BaFePtO6 (P-31c), spins alternating (0001) planes; DFT-PBEsol (remark: doubtful); density of states N(E) averaged over approximately EF ± 0.4 eV 0.521 states/eV per atom; E − EFM (reference started ferromagnetic) 16.25 meV per Fe atom
Ta2MnPd9 (P4/mmm); DFT-PBEsol; density of states N(E) averaged over approximately EF ± 0.4 eV 0.504 states/eV per atom; degree of spin polarisation around EF 2.37 %; largest local spin magnetic moment μ_spin 4.197 μB
TaNbW2Co8 (P3m1); vdW-DF-cx; density of states N(E) averaged over approximately EF ± 0.4 eV 1.490 states/eV per atom
Pd4Co4Si3Ge (I4mm), using the Pd4Pt4Si3Ge cell parameters; DFT-PBEsol; density of states N(E) averaged over approximately EF ± 0.4 eV 1.059 states/eV per atom; degree of spin polarisation around EF -15.93 %; elastic stiffness constant C11 102.7 GPa; elastic stiffness constant C12 15.30 GPa; elastic stiffness constant C13 70.91 GPa; elastic stiffness constant C33 133.8 GPa
FeIr4 (C2/m), -3% biaxial strain in the (001) plane; DFT-PBEsol; density of states N(E) averaged over approximately EF ± 0.4 eV 0.956 states/eV per atom; largest local spin magnetic moment μ_spin 2.117 μB; energy relative to the unstrained structure 52.61 meV/atom; average in-plane stress (tensile positive) -21.76 GPa
In2B4PSb5 (P3m1), +1.5% isotropic strain within the (0001) plane; DFT (LDA); density of states N(E) averaged over approximately EF ± 0.4 eV 0.346 states/eV per atom
Zr8Rh2FeNi (P4212), -0.75% isotropic strain within the (001) plane; SG4; density of states N(E) averaged over approximately EF ± 0.4 eV 1.177 states/eV per atom
FeNi9Cu2 (P4/mmm); mTASK; density of states N(E) averaged over approximately EF ± 0.4 eV 0.855 states/eV per atom; degree of spin polarisation around EF -68.60 %; largest local spin magnetic moment μ_spin 3.310 μB
Cr3W6Re2 (C2/m); rVV10; density of states N(E) averaged over approximately EF ± 0.4 eV 0.876 states/eV per atom
C12H36Br2P4Tc (I-42m); DFT-PBEsol; density of states N(E) averaged over approximately EF ± 0.4 eV 0.059 states/eV per atom; degree of spin polarisation around EF -72.34 %; largest local spin magnetic moment μ_spin 0.896 μB
CaMgY2O8 (Cm); SG4; density of states N(E) averaged over approximately EF ± 0.4 eV 0.770 states/eV per atom
Co6NiPd (Pm); hybrid DFT (HSE06) (remark: doubtful: the cells may be in different spin or electronic states, so their differences needn't come from the stated change); density of states N(E) averaged over approximately EF ± 0.4 eV 0.340 states/eV per atom; degree of spin polarisation around EF -32.60 %; largest local spin magnetic moment μ_spin 2.083 μB
NiPdIn2 (Pmm2), +1% isotropic strain within the (001) plane; DFT (r2SCAN); density of states N(E) averaged over approximately EF ± 0.4 eV 0.401 states/eV per atom; energy relative to the unstrained structure 1.907 meV/atom; average in-plane stress (tensile positive) 1.751 GPa
Sn4SeS3Te4 (Cm); rev-vdW-DF2; density of states N(E) averaged over approximately EF ± 0.4 eV 0.349 states/eV per atom
Rh2Ni4In7Sn (Pm), using the Rh2Pt4In7Sn cell parameters; DFT-PBEsol; density of states N(E) averaged over approximately EF ± 0.4 eV 0.669 states/eV per atom
PtFe6Ni7 (P4/mmm), at a pressure of 1.5 GPa; DFT (r2SCAN); density of states N(E) averaged over approximately EF ± 0.4 eV 0.732 states/eV per atom; degree of spin polarisation around EF -56.97 %; largest local spin magnetic moment μ_spin 2.964 μB
HfVSe4 (P21/m), ferromagnetic order; r2SCAN+D3(BJ); density of states N(E) averaged over approximately EF ± 0.4 eV 0.386 states/eV per atom; degree of spin polarisation around EF 67.39 %; largest local spin magnetic moment μ_spin 1.400 μB
TaMnSe5 (P21/m), treated as non-magnetic; DFT (LDA); density of states N(E) averaged over approximately EF ± 0.4 eV 0.519 states/eV per atom
Fe3Ga2Si4 (Cmcm), using the Fe3Al2Si4 cell parameters; DFT (r2SCAN); density of states N(E) averaged over approximately EF ± 0.4 eV 0.279 states/eV per atom
Ru12Al2Ge (I4/m); DFT-PBEsol (remark: doubtful: the average over energy may be far from the value at the Fermi level itself, and can even change the other way); density of states N(E) averaged over approximately EF ± 0.4 eV 1.129 states/eV per atom
iron digermanide (P4/mmm), ferromagnetic (110) sheets with alternating magnetization; DFT-PBEsol; density of states N(E) averaged over approximately EF ± 0.4 eV 0.581 states/eV per atom; largest local spin magnetic moment μ_spin 0.000 μB; E − EFM (reference started ferromagnetic) 1.82 meV per Fe atom; vs observed: FeGe2 (I4/mcm): ordered moment 1 μB (for Fe, 4.2 K, approximate)
URh2Si2 (Fmmm); TM; density of states N(E) averaged over approximately EF ± 0.4 eV 0.928 states/eV per atom; largest local spin magnetic moment μ_spin 1.925 μB; vs observed: URh2Si2 (I4/mmm): ordered moment 1.96 μB (powder, for U, 4.2 K, neutron diffraction)
Ge3Si2C (P3m1), uniaxially strained by +3% along [0001]; hybrid DFT (HSE06); density of states N(E) averaged over approximately EF ± 0.4 eV 0.074 states/eV per atom
Co4NiVS8 (R3m), +3% biaxial strain parallel to (0001), zero out-of-plane strain; DFT-PBEsol; density of states N(E) averaged over approximately EF ± 0.4 eV 0.519 states/eV per atom; degree of spin polarisation around EF -16.13 %; largest local spin magnetic moment μ_spin 1.300 μB; energy relative to the unstrained structure 23.65 meV/atom; average in-plane stress (tensile positive) 8.294 GPa